Calculations on the (112̄0) In₂NAs surface [#156] (7.7 Å film) with AM05 (remark: doubtful: it includes the strain energy of another functional's geometry) yield a surface energy per unit area of 0.25 J/m2.
Calculations on a fluorine dopant on an oxygen site (F_O) (site 3 of 4) in Mg₆CdZnO₈ [#10] (12.5% F) with r2SCAN yield a unit-cell parameter a of 5.286 Å, a b lattice parameter of 3.040 Å, a c-axis length of 10.54 Å and a volumetric strain based on volume per atom of 6.308 %.
Calculations on the (100) AgCuS surface [#63] (7.8 Å film) with revPBE+D3(BJ) yield a calculated smallest direct gap of 1.623 eV. Experimentally, bulk AgCuS (room-temperature orthorhombic (beta), Cmc21) has a band gap of 0.9 eV (optical diffuse reflectance).
With PBE, we obtain for InW₃ [#225] a D(E) averaged from about 0.4 eV below to about 0.4 eV above EF of 0.822 states/eV per atom, a GH of 48.15 GPa, a Young's modulus (Voigt–Reuss–Hill average) of 135.1 GPa and a highest Γ-point phonon frequency of the simulation cell of 196.4 cm⁻¹.
Calculations on Sb2SeS2 [Pnma] with PBE+D3(BJ) yield a directionally averaged hole effective mass (harmonic mean) of 1.475 m_e and a mixing enthalpy with respect to Pnma Sb₂Se₃ and Pnma Sb₂S₃ of 2.005 meV per atom.
With PET-MAD-S 1.6+D3(BJ) (machine-learned potential), we obtain for a sheet of W2MoS6 [Cm] (2 layers) an energy of cleavage of 0.52 J/m2.
Calculations on the (110) B2 ScAg surface [#221] (9.7 Å film) with LDA yield an electron work function of 3.86 eV.
With PBEsol, we obtain for the (112̄0) RuNiSi₄ surface [#166] (7.7 Å film) a surface energy per unit area of 1.51 J/m2.
With PBEsol, we obtain for HfSnSi₂O₈ [#71] a low-frequency dielectric constant of 15.9.
With PBEsol, we obtain for the (100) Pb₃S₂Se surface [#12] (19.3 Å film) (remark: doubtful: it includes the strain energy of another functional's geometry) a surface energy per unit area of 0.52 J/m2.
With r2SCAN, we obtain for La3Al11 [C2/m] a D(E) averaged from about 0.4 eV below to about 0.4 eV above EF of 0.325 states/eV per atom.
With PBEsol, we obtain for Sc₄AlCu₃ [#229] (remark: doubtful: it includes the strain energy of another functional's geometry) a mixing enthalpy with respect to Pm3̄m ScCu and Pm3̄m ScAl of 25.21 meV per atom.